Calculated properties

At the Boltzmann equation in r2SCAN level, Ag2GeO3 (silver metagermanate) (P212121) shows a fraction of the phonon thermal conductivity carried by interband tunneling at 300 K (r2SCAN BTE) of 27.75 %, a ratio of the largest to the smallest principal lattice thermal conductivity at 300 K calculated with r2SCAN of 1.37, a lowest directional κ_L at 300 K (r2SCAN) of 1.15 W m-1 K-1, a r2SCAN average phonon linewidth-to-frequency ratio at 300 K of 4.2 % and a BTE-calculated mean phonon thermal conductivity κ_ph at 300 K using the r²SCAN functional of 1.37 W m-1 K-1.
At the r2SCAN+rVV10 level, ScMgIn (P63/mmc) shows an E_f of -0.39 eV atom⁻¹.
At the HSE06 level, 1:2 ordered perovskite barium zinc tantalate shows a computed VBM–CBM gap of 4.97 eV.
At the r2SCAN level, double perovskite Ba2LuOsO6 shows an atomic volume of 14.3 Å3/atom.
At the PET-OMATPES, in a cluster expansion on structures that the potential relaxed and DFT didn't level, Ca3Ni6RuB2 (R-3m) (pair: Ni Ru) (remark: not scaled to DFT) shows an ordering energy from an MLIP-based cluster expansion, scaled to DFT of -6 meV atom⁻¹.
At the r2SCAN, for the best-conducting or the mean polarisation level, orthorhombic perovskite SrNbO3 shows an energy ħω_pl of the lowest plasma resonance (highest-conductivity or mean polarisation) of 2.22 eV.
As measured, BaAu2S2 (I41/amd) has a volume of 26.10 Å³/atom (293 K, diffraction). According to HSEsol, BaAu2S2 (I41/amd) has an atomic volume of 26.2 Å3/atom.
According to r2SCAN+rVV10, InSbTe3 (R3m) has an atomic volume of 32.3 Å3/atom.
According to HSE06, HgCd4S5 (R3m) has a computed VBM–CBM gap of 1.54 eV.
According to derived from AMSET without the carriers' screening of phonons (r2SCAN's bands fitted to HSE06's, with spin-orbit coupling), and from the phonons' Boltzmann equation (r2SCAN+rVV10), CuMgAuSiTe4 (I-4) has a maximum p-type thermoelectric figure of merit at 600 K (κ_L scaled from 300 K) of 1.68.
According to Boltzmann equation in r2SCAN+U, spinel manganese chromite (remark: without scattering by spins) has a lattice thermal conductivity anisotropy κ_max/κ_min at 300 K (r2SCAN+U, BTE) of 1.00, a r2SCAN+U BTE phonon thermal conductivity κ_ph in the direction of poorest heat conduction at 300 K of 35.90 W m-1 K-1 and a mean phonon thermal conductivity κ_ph at 300 K calculated using r2SCAN with a Hubbard U correction of 35.9 W m-1 K-1.
According to r2SCAN, Hf2CoIn (P4/mmm) has a calculated density of 11.78 g/cc, an energy relative to competing phases of 79 meV atom⁻¹, a cohesion energy of 5.23 eV atom⁻¹ and a DOS at E_F of 0.63 per eV per atom.
At the r2SCAN, from the Fermi surface level, Lu5Se4 (R-3m) shows a mean intraband plasma frequency of 3.08 eV.
At the derived from AMSET without the carriers' screening of phonons (r2SCAN's bands fitted to HSE06's, with spin-orbit coupling), and from the phonons' Boltzmann equation (r2SCAN+rVV10) level, ilmenite sodium bismuthate(V) (R-3) shows a peak n-type ZT at 900 K with the lattice thermal conductivity scaled from 300 K of 0.115.
At the r2SCAN level, the (001) surface of B11 TiAg (P4/nmm) shows a surface energy γ of 1.25 J/m2.
At the r2SCAN with the gap of HSE06, with independent particles level, Zn2SiS4 (I-42m) shows an extinction coefficient k of the film at 193 nm of 1.53 and an index of refraction of the film at 193 nm of 3.13.
At the r2SCAN+rVV10 level, Tl8S3Cl2 (C2/m) shows an atomic volume of 30.6 Å3/atom.
At the r2SCAN level, LaPd2Si2 (C2/c) shows an E_f of -0.90 eV atom⁻¹.
According to r2SCAN+rVV10, PrZnSbO (P4/nmm) has a lattice contribution to the thermal conductivity at 300 K, maximized over direction (Boltzmann equation, r2SCAN functional) of 4.73 W m-1 K-1.
At the r2SCAN level, Gd2HgO4 (C2/m) (remark: without scattering by spins) shows a κ_L along a at 300 K (BTE, r2SCAN) of 6.02 W m-1 K-1, a lattice thermal conductivity along the b axis at 300 K (BTE, r2SCAN) of 5.55 W m-1 K-1, a lattice thermal conductivity along the c axis at 300 K (BTE, r2SCAN) of 5.60 W m-1 K-1, an average lattice thermal conductivity κ_L at 300 K without isotope scattering (Boltzmann transport equation, r2SCAN) of 5.39 W m-1 K-1 and a lattice contribution to the thermal conductivity at 300 K, maximized over direction (Boltzmann equation, r2SCAN functional) of 6.32 W m-1 K-1.
At the HSE06 level, Al3BN4 (Cm) shows a valence band complexity factor N_v*K* from HSE06 of 2.0, a smallest principal hole effective mass (HSE06) of 0.61 m0, a m_h* in the heaviest direction (HSE06) of 4.03 m0, a minimum vertical separation between the two highest valence bands near the VBM (HSE06) of 0.00 eV, an assured HSE06 complexity factor for holes of 2.0 and an assured hole density-of-states effective mass (HSE06) of 2.08 m0.
According to r2SCAN, HoPt4 (Imma) (remark: 4f moments left out) has a magnetic moment of 0.00 μB per atom.
At the r2SCAN+rVV10 level, the (001) surface of KIr2Sb2 (I4/mmm) shows a surface energy γ of 0.40 J/m2.
According to r2SCAN, Y2SiSe (I41/amd) has a mean free path above which phonons carry half of the heat at 300 K (Boltzmann transport, r²SCAN) of 62.3 nm and a Γ_4ph/Γ_total of heat-carrying phonons at 300 K (r2SCAN, BTE) of 10.8 %.